Simulation summary

Calculations on dyscrasite (Ag3Sb) in Pmm2 (-1% axial strain in the [001] direction) with r2SCAN yield a volume of 19.7 Å³ per atom. When unstrained Ag3Sb (Pmm2) is measured, the volume is 18.93 Å³/atom (diffraction).
With PBEsol, we obtain for ReRu in Pm-3m a volume of 14.2 Å³ per atom.
Calculations on titanium orthosilicate in P-3m1 with PET-OMAD-S (machine-learned potential) yield a volume of 20.2 Å³ per atom.
With SevenNet-l3i5 (machine-learned potential), we obtain for HgSnGeO in R3m a volume of 24.6 Å³ per atom.
Calculations on 4H-metallic silver with r2SCAN yield a volume of 17.3 Å³ per atom. In the lab, Ag (P63/mmc) shows a volume of 18.04 Å³/atom (diffraction).
With r2SCAN, we obtain for Nb2TaVO8 in Cmm2 (remark: not the ground state; doubtful) a volume of 11.5 Å³ per atom.
With r2SCAN, we obtain for Ga6P2As3Sb in Cm a volume of 22.8 Å³ per atom.
With PBEsol, we obtain for thiospinel nickel cobalt sulphide (under biaxial strain of +0.75% in the (001) plane) a volume of 14.0 Å³ per atom.
Calculations on TiCoAg2Al2 in Amm2 with PBE yield a volume of 15.3 Å³ per atom.
Calculations on NbP in I41md with PBEsol yield a volume of 15.5 Å³ per atom.
Calculations on AgNiTiO4 in Imma with PBE+U yield a volume of 11.9 Å³ per atom.
With PBE, we obtain for IrNi3Si4 in Pm (-2% biaxial strain in the (100) plane) a volume of 12.6 Å³ per atom.
Calculations on Al5P4As in I-4 (-1% biaxial strain in the (001) plane) with PBEsol yield a volume of 20.7 Å³ per atom.
Calculations on triiron tetraselenide in C2/m (ferromagnetic (010) planes stacked antiferromagnetically) with PBEsol yield a volume of 15.0 Å³ per atom. Measurements on Fe3Se4 (C2/m) find a volume of 17.70 Å³/atom (diffraction).
Calculations on Sb2SSeTe in R3m with rVV10 yield a volume of 28.9 Å³ per atom.
Calculations on GeSi2 in P3m1 with PET-OMat-S (machine-learned potential) yield a volume of 21.4 Å³ per atom.
With SevenNet-0 (machine-learned potential), we obtain for B-tantalum(V) oxide a volume of 12.4 Å³ per atom. As measured, Ta2O5 (Pmmm) has a volume of 12.73 Å³/atom (diffraction).
With PW91, we obtain for BaZn2Ga2 in P4/nmm a volume of 22.6 Å³ per atom.
Calculations on rock-salt zinc telluride with SCAN yield a volume of 22.9 Å³ per atom. Experiment gives ZnTe (F-43m) a volume of 28.08 Å³/atom (diffraction).
Calculations on bismuth arsenide in R3m with PBEsol yield a volume of 27.1 Å³ per atom.
Calculations on HgIn2Te4 in Ama2 with r2SCAN yield a volume of 36.4 Å³ per atom. Experiment gives HgIn2Te4 (I-4) a volume of 33.81 Å³/atom (diffraction).
With PBE+D2, we obtain for InOBr in Pmmn (+4.5% uniaxial strain along [010]) a volume of 21.7 Å³ per atom.
With GFN1-xTB (tight binding), we obtain for Ga3AlO6 in R32 (R32 order with 38% unlike pairs) a volume of 10.3 Å³ per atom.
With optB86b-vdW, we obtain for GaIn2N2As in P3m1 a volume of 18.0 Å³ per atom.